First-principles data

MgSc4CdAl2 intermetallic (R-3m), In incorporated on the Mg sublattice, on 1 of 4 sublattice sites by optB88-vdW (remark: doubtful: it includes the strain energy of another functional's geometry) → energy of substitution -0.6 eV
2H-silicon carbide (P63mc), (10-10)-oriented surface, film thickness: 16.0 Å, termination: H by GGA-PBEsol → calculated VBM–CBM gap 2.4 eV [observed: bulk SiC (2H, P63mc): band gap 3.2 eV]
yttrium tantalate (YTaO4) (I-4m2) by GGA-PBE → ΔHf -3.2 eV/atom [observed: YTaO4 (M' monoclinic, P2/c): formation enthalpy -3.571 eV/atom (powder, 298 K, oxide melt solution calorimetry with literature oxide enthalpies)]
Ba2ZrTiO6 (P4mm), neutral O vacancy (next to 2 Zr), 30-atom cell, from the pure elements by GGA-PBEsol → defect formation enthalpy ΔHf 6.7 eV
Al2Ga2P3As (Cm), (010)-oriented surface, 9.8 Å thick film by WC → calculated direct band gap 1.759 eV
ordered Cd0.5Zn0.5Te (P-4m2) by HSE06 hybrid DFT → calculated VBM–CBM gap 1.8 eV
PdNiGe2 (palladium nickel germanide) (Pmn21) by MACE-MPA-0 (machine-learned potential) → bulk modulus B 119 GPa
CoNiCu2Al6 (P3m1) by PET-OMat-S (machine-learned potential) → elastic constant C44 74.33 GPa